First-principles data

VReIr6 (P-6m2) by PET-OMat-S (machine-learned potential) => V/N 14 Å3/atom
Ba2NbZrO6 (P4/mmm) by r2SCAN => electronic density of states near the Fermi level (within about 0.2 eV) 0.234 states/eV per atom, isotropic shear modulus μ (Hill approximation) 97.05 GPa, polycrystalline Young's modulus (Hill) 245.2 GPa, elastic constant C11 332.7 GPa, elastic constant C12 90.87 GPa, elastic constant C13 95.13 GPa
B2 GaRu (Pm-3m) by PW91 => B_0 202 GPa
AlWTiC (P-6m2, no. 187), P-6m2 order with 0% unlike pairs by PET-MAD-S 1.6 (machine-learned potential) => V/N 14 Å3/atom
YLa3O6 (Pm, no. 6) by LDA (remark: doubtful: it includes the strain energy of another functional's geometry) => ΔE_f -3.8 eV per atom
ZrSnS4, sheet by WC => conduction band minimum below the vacuum level 6.4 eV
BaTi2SnS6 (P4/mmm) by PET-OMAD-S (machine-learned potential) => ΔE_f -1.2 eV per atom
ordered CsSnCl1.5Br1.5 (P4mm, no. 99) by PBE+D3 => calculated lowest direct bandgap 0.536 eV; vs experimental value: CsSnCl1.5Br1.5 (alloy, Pm-3m): band gap = 2.26 eV (diffuse reflectance)
CuPt-type In0.5Al0.5P, -2.4% biaxial strain in the (0001) plane by HSE06@PBE => calculated energy band gap 1.8 eV; vs experimental value: In0.5Al0.5P (zincblende random alloy, F-43m): smallest direct gap = 2.6 eV (film, low-temperature optical absorption)
rutile (TiO2) by LDA+U => relative energy vs. the C2/m polymorph -53.25 meV/atom
Pb5Ge2Si5 (P3m1), at 2 GPa by LDA => V/N 25 Å3/atom
ordered CaZnS1.5Se0.5 (P3m1, no. 156) by PET-MAD-S 1.6+D3(BJ) (machine-learned potential) => V/N 25 Å3/atom
NbSi3C2Ge2 (Amm2, no. 38), at 2.5 GPa by GFN1-xTB (tight binding) (remark: doubtful: it relaxed to a cell whose proportions differ from the given one's by over 8%) => electronic density of states near the Fermi level (within about 0.2 eV) 0.999 states/eV per atom
CsGeI3 (R3m, no. 160) by PBEsol => m_h* (harmonic average over directions) 0.052 m_0
cubic Hf3N4 (I-43d, no. 220) by PBEsol => density 13.48 g/cm^3, mean NN distance 2.202 angstrom, lattice parameter a 6.631 angstrom, ⟨d_NN⟩ (Hf site, 8-fold coordination) 2.298 angstrom; vs experimental value: density = 13.06 g/cm³ (cubic (c-Hf3N4)), a = 6.702 Å (powder)
ordered Sn0.5Ge0.25Si0.25O2 (Pm, no. 6), +1.5% biaxial strain in the (001) plane, other dimensions held by revTPSS => effective mass of electrons 0.21 m_0
ZrSe2, free-standing 2D crystal by revPBE => ionisation energy 5.6 eV
In2PbP2 (Cmcm), +0.8% uniaxial strain along [100] by PET-OMat-S (machine-learned potential) => E_strained − E_unstrained 0.405 meV/atom, σ (uniaxial, tension positive) 0.621 GPa
bcc Al by PBEsol => density 2.701 g/cm^3, mean NN distance 2.783 angstrom, lattice parameter a 3.213 angstrom, closest interatomic contact involving aluminum 2.783 angstrom; vs experimental value: Al (fcc, Fm-3m): density = 2.71 g/cm³ (293 K)
Al4GaInN6 (P3m1, no. 156) by HSE06@PBE => calculated lowest direct bandgap 2.616 eV
RuCo2Ni2Si10 (R3m), +2.4% biaxial strain in the (0001) plane by PBEsol => lattice parameter a 3.872 angstrom, lattice parameter c 46.63 angstrom, density 5.080 g/cm^3, mean NN distance 2.313 angstrom, shortest Co nearest-neighbour distance 2.240 angstrom, d_max from Co to its first coordination shell 2.358 angstrom
SnCoH3 (Cmcm, no. 63), -1.5% uniaxial strain along [001] by PBE+D3(BJ) => lattice parameter a 3.253 angstrom, cell parameter along the b axis 13.18 angstrom, lattice parameter c 4.612 angstrom, density 6.068 g/cm^3, mean NN distance 1.480 angstrom, shortest Co nearest-neighbour distance 1.591 angstrom
3C-SiC (F-43m), +2% biaxial strain in the (001) plane by PBEsol (remark: without LO-TO splitting) => top zone-centre optical mode 765 cm⁻¹; vs experimental value: unstrained SiC (3C (zinc blende), F-43m): highest zone-centre phonon = 797.5 cm⁻¹ (292 K, FTIR reflectance)
Fe5Si3 (P6_3/mcm, no. 193), -2% biaxial strain in the (0001) plane by PBE => total magnetic moment per atom 0.9 μB per atom; vs experimental value: unstrained Fe5Si3 (D8_8 (Mn5Si3 type), P63/mcm): saturation moment per atom = 0.606 μB (0 K)